DFT results

intermetallic Hf5Zn2Al (space group I4/mmm, No. 139); DFT-HSE06; elastic stiffness c33 131.8 GPa; elastic stiffness c44 80.57 GPa; Hill-averaged Poisson ratio 0.291; polycrystalline longitudinal elastic wave velocity vl 3.944 km s⁻¹; transverse sound velocity vt of the polycrystalline aggregate 2.140 km s⁻¹; Debye temperature from elastic constants 264.5 K
ordered Sn0.5Ge1.5Pb3 (space group I-4m2, No. 119), ε_biax = +1.5% in the (001) plane; DFT-r2SCAN; lattice parameter a 4.665 Å; cell parameter along the c axis 32.78 Å; mass density 7.355 g/cc; mean NN distance 2.818 Å; minimum first-shell distance around Sn 2.909 Å; largest Sn–ligand distance in the first coordination shell 2.909 Å
ordered YSn0.75Si1.25 (space group C2, No. 5); optPBE-vdW; average volume per atom 23.5 Å^3/atom
hexaiodobenzene (C6I6), ε_biax = -0.75% in the (001) plane; TPSSh; theoretical lowest direct bandgap 1.964 eV
Ge5Si2 (space group R3m); GFN1-xTB (tight binding); theoretical lowest direct bandgap 0.186 eV
intermetallic Ti3Al7 (space group C2/m, No. 12), ε_biax = -1.2% in the (001) plane; PET-OMAD-S (machine-learned potential); strain energy 3.198 meV/atom; average in-plane stress (tensile positive) -2.794 GPa
Sn3SSeTe (space group C2, No. 5), C2 site ordering, fraction of unlike pairs = 71%; DFT-PBEsol (remark: doubtful: it relaxed to a cell whose proportions differ from the given one's by over 8%); average volume per atom 27.0 Å^3/atom
calcium bismuth hafnium oxide CaBi2HfO6 (space group R3, No. 146); DFT-r2SCAN; bulk elastic modulus 83 GPa
intermetallic Ru6Co4CuNi (space group P3m1, No. 156); DFT-PBEsol; total magnetic moment per atom 0.57 μ_B/atom
Ta2Ru4CoNi (space group P4/mmm), -1% uniaxial strain along [001]; mBEEF; average volume per atom 13.3 Å^3/atom
intermetallic Ti3Ni2Cu (space group P-3m1, No. 164); RPA@r2SCAN; E_f -0.23 eV/atom
strontium lead sulfide Sr3PbS4 (space group P4/mmm, No. 123); DFT-r2SCAN; bulk elastic modulus 54 GPa
ordered Hf0.25Ti0.75Si (space group Pmmm, No. 47); LDA (VWN); electronic density of states near the Fermi level (within about 0.2 eV) 0.579 states/eV per atom
Sr2HfZrSb4 (space group P2/m); DFT-r2SCAN; average volume per atom 30.3 Å^3/atom
neodymium aluminum silicide NdAlSi2 (space group P-3m1, No. 164); GAM; electronic density of states near the Fermi level (within about 0.2 eV) 2.230 states/eV per atom; DOS spin polarization near EF 88.19 %; largest single-site spin moment (m_max) 3.507 μ_B
intermetallic IrSn (space group R-3m, No. 166); SCAN (remark: doubtful: it includes the strain energy of another functional's geometry); E_f 0.18 eV/atom
intermetallic Mg2Ga2Sn3 (space group P-1, No. 2); vdW-DF-C09; electronic density of states near the Fermi level (within about 0.2 eV) 0.409 states/eV per atom
CdGeI4 (space group C2/m, No. 12), P = 6 GPa; rev-vdW-DF2; theoretical lowest direct bandgap 1.920 eV
Ti4Mn3Fe (space group I4/mmm), I4/mmm order with 50% unlike pairs; MACE-MPA-0 (machine-learned potential); transverse sound velocity vt of the polycrystalline aggregate 3.527 km s⁻¹; Debye temperature from elastic constants 497.7 K
strontium aluminum oxide Sr6Al2O (space group Fm-3m, No. 225); DFT-PBEsol; average volume per atom 31.8 Å^3/atom
intermetallic Sc2TaCo (space group Imm2, No. 44); r2SCAN+rVV10; electronic density of states near the Fermi level (within about 0.2 eV) 0.713 states/eV per atom; avg. Fermi velocity vF 3.080 10⁵ m/s
intermetallic Ta4Ir (space group I4/m, No. 87); DFT-r2SCAN; average volume per atom 17.1 Å^3/atom
CoNi2 (space group C2/m); DFT-r2SCAN; total magnetic moment per atom 1.07 μ_B/atom
zinc tungsten oxide ZnWO4 (space group I4_1/a, No. 88); DFT-HSE06; theoretical band gap Eg 3.62 eV
silver cadmium aluminum telluride AgCd2AlTe4 (space group I-42m, No. 121); DFT-PBEsol; bulk elastic modulus 45 GPa
RuRh2In3 (space group I4/mmm), I4/mmm order with 67% unlike pairs; DFT-r2SCAN; mass density 10.94 g/cc; mean NN distance 2.768 Å; lattice parameter a 4.532 Å; cell parameter along the c axis 19.25 Å
magnesium gold antimonide MgAuSb (space group F-43m, No. 216), ε_biax = -2% in the (001) plane; TM; theoretical band gap Eg 0.00 eV
intermetallic Co4AgRu5 (space group P4/mmm, No. 123); PBEsol+DMFT; largest local d moment surviving at long times in the paramagnet 0.467 μ_B; highest instantaneous on-site magnetic moment of the d electrons 1.588 μ_B; quasiparticle mass enhancement 1.576
iridium copper oxide IrCuO4 (space group Cmmm, No. 65); DFT-HSE06; E_f -0.45 eV/atom
Ba3B2Cr3O12 (space group P-62m, No. 189); PBE+U; total magnetic moment per atom 0.30 μ_B/atom
tantalum platinum selenide TaPt3Se8 (space group C2/m, No. 12), +1.6% strain applied along the [001] axis; HSE03; electronic density of states near the Fermi level (within about 0.4 eV) 0.231 states/eV per atom
uranium iridium boride UIr3B2 (space group P6/mmm, No. 191), +1.5% strain applied along the [0001] axis; DFT-PBEsol; lattice parameter a 5.363 Å; cell parameter along the c axis 3.190 Å; mass density 17.48 g/cc; mean NN distance 2.368 Å; minimum first-shell distance around U 3.096 Å; largest U–ligand distance in the first coordination shell 3.190 Å; vs experiment: unstrained UIr3B2 (P6/mmm): a = 5.369, c = 3.181 Å (diffraction)